First-principles data

Li2NiCu3Ge2 (P4/nmm, no. 129) by r2SCAN → volume 12.1 Å^3/atom
Li3ScP2 (P-3m1, no. 164) by r2SCAN → formation enthalpy -1.07 eV atom⁻¹
CsSrMn3As3 (P4/nmm) by r2SCAN+rVV10 → density ρ 5.31 g/cm3, E_compound − E_competing phases 13 meV per atom, cohesive energy 3.60 eV atom⁻¹
PaOF3 (Cmcm, no. 63) by r2SCAN+rVV10 → formation enthalpy -3.98 eV atom⁻¹
pyrargyrite Ag3SbS3 (R3c) by r2SCAN+rVV10 → volume 20.5 Å^3/atom; vs experiment: volume 21.91 Å³/atom (diffraction)
LiBaYSe3 (P2_1/m, no. 11) by r2SCAN+rVV10 → total magnetic moment per atom 0.00 μB per atom
KAgO2 (Pmmm, no. 47) by HSE06 → calculated minimum direct energy gap 2.75 eV
A15 Nb3Au by r2SCAN → formation enthalpy -0.13 eV atom⁻¹
LiMnGe2O6 (Pmna, no. 53) by r2SCAN+U+rVV10 → total magnetic moment per atom 0.00 μB per atom
MnInSn2Te2 (P-3m1) by r2SCAN+rVV10 → density ρ 5.41 g/cm3, E_compound − E_competing phases 19 meV per atom, cohesive energy 3.32 eV atom⁻¹
NbCoSi (Pnma) by r2SCAN → incompressibility 235 GPa
Cs5BiCrO3 (P2_1/m, no. 11) by r2SCAN → volume 37.6 Å^3/atom
Ni2ZnGa (Fm-3m, no. 225) by r2SCAN → total magnetic moment per atom 0.00 μB per atom
Li3Fe(PO4)2 (C2/m) by r2SCAN+U → volume 9.6 Å^3/atom
KCrVF6 (F-43m, no. 216) by PBE → calculated minimum direct energy gap 0.87 eV
Ba6Zn5Al2Si7 (P3m1, no. 156) by r2SCAN → volume 26.3 Å^3/atom
Cs2AgPS4 (I-4) by r2SCAN+rVV10 → total magnetic moment per atom 0.00 μB per atom
KAg2PO4 (I-42m) by r2SCAN+rVV10 → volume 14.1 Å^3/atom
lanthanum sulfobromide (P2_1/c, no. 14) by HSE06 → calculated energy gap 3.68 eV
monoclinic sodium metathioantimonite (C2/c, no. 15) by r2SCAN → volume 24.3 Å^3/atom; vs experiment: NaSbS2 (P-1): volume 23.95 Å³/atom (diffraction)
Ba3Ga2O5Cl2 (I4/mmm, no. 139) by r2SCAN+rVV10 → density ρ 5.80 g/cm3, E_compound − E_competing phases 68 meV per atom, cohesive energy 5.14 eV atom⁻¹
Rh2MoO6 (P2) by r2SCAN → total magnetic moment per atom 0.00 μB per atom
Fe2O3 (P1) by r2SCAN+U → density ρ 4.82 g/cm3, E_compound − E_competing phases 102 meV per atom; vs experiment: Fe2O3 (R-3c): density 5.25 g/cm³ (288 to 293 K)
Fe(OH)Br (C2/m, no. 12) by r2SCAN+rVV10 → volume 14.4 Å^3/atom